Calculated properties

InCrS3, point defect Sb(S) (next to 1 Cr and 2 In) in a sheet, 1 in 12 | LDA+U (remark: doubtful: the moment doesn't fit the electron count, so bands are partly filled on this k-mesh) | net spin moment of the cell: 12.33 μB | largest spin moment on one atom: 3.180 μB
SiO2 (C2/m, no. 12), point defect Ga(Si) (site 2 of 3), 1 in 12 | r2SCAN | net spin moment of the cell: 1 μB | largest spin moment on one atom: 0.195 μB
zero-dimensional perovskite Cs4PbBr6, point defect Cu(Pb), 1 in 4 | PBEsol | net spin moment of the cell: 1 μB | largest spin moment on one atom: 0.441 μB
YAlO3 (Pnma), Sn substituting for Y, 1 in 8 | optB88-vdW | net spin moment of the cell: 1 μB | largest spin moment on one atom: 0.349 μB
SnSi7C8 (C2), neutral Si vacancy (site 4 of 4), 48-atom cell | r2SCAN+D3(BJ) | net spin moment of the cell: 2 μB | largest spin moment on one atom: 0.454 μB
Ag2BC11F10 (Cm, no. 8), far pair | LDA | net spin moment of the cell: 0.000 μB | largest spin moment on one atom: 0.000 μB
WZ InAs, point defect Na(In), 1 in 18 | r2SCAN (remark: doubtful: the moment doesn't fit the electron count, so bands are partly filled on this k-mesh) | net spin moment of the cell: 0.750 μB | largest spin moment on one atom: 0.126 μB
ordered InAs0.75Sb0.25 (I-42m, no. 121), point defect Sn(As) (site 2 of 2), 1 in 12 | LDA (remark: doubtful) | net spin moment of the cell: 0.105 μB | largest spin moment on one atom: 0.012 μB
ScAgP2O7 (C2), neutral P vacancy, 33-atom cell | Hartree-Fock | net spin moment of the cell: 3 μB | largest spin moment on one atom: 0.835 μB
CuCNS (P63mc, no. 186), point defect Pb(Cu), 1 in 8 | r2SCAN+rVV10 | net spin moment of the cell: 1 μB | largest spin moment on one atom: 0.171 μB
Cs3PS3 (R3m, no. 160), neutral point defect Cs(i), 56-atom cell | PBEsol | net spin moment of the cell: 1 μB | largest spin moment on one atom: 0.198 μB
Ni2SiO4 (Fd-3m, no. 227), point defect Ir(Si), 1 in 4 | PBEsol+SOC (remark: doubtful: the moment doesn't fit the electron count, so bands are partly filled on this k-mesh) | net spin moment of the cell: 13.4 μB | largest spin moment on one atom: 1.433 μB | largest orbital moment on one atom, in size: 0.292 μB
L10 NiPt (P4/mmm) | r2SCAN | net spin moment of the cell: 20.84 μB | largest spin moment on one atom: 0.961 μB; vs experimental value: Ni0.5Pt0.5 (alloy, Fm-3m): ordered moment 0.28 μB (for Ni, magnetic diffuse neutron scattering)
TaTe4 (P4/mcc), V substituting for Ta, 1 in 8 | r2SCAN0 | net spin moment of the cell: 2 μB | largest spin moment on one atom: 2.383 μB
LiHfPtAl (F-43m, no. 216), point defect Zn(Al), 1 in 8 | HSE06 (remark: doubtful) | net spin moment of the cell: 1 μB
2H-WSe2 (P63/mmc), Co substituting for W, 1 in 8 | LDA (remark: doubtful: the moment doesn't fit the electron count, so bands are partly filled on this k-mesh) | net spin moment of the cell: 1.75 μB | largest spin moment on one atom: 1.165 μB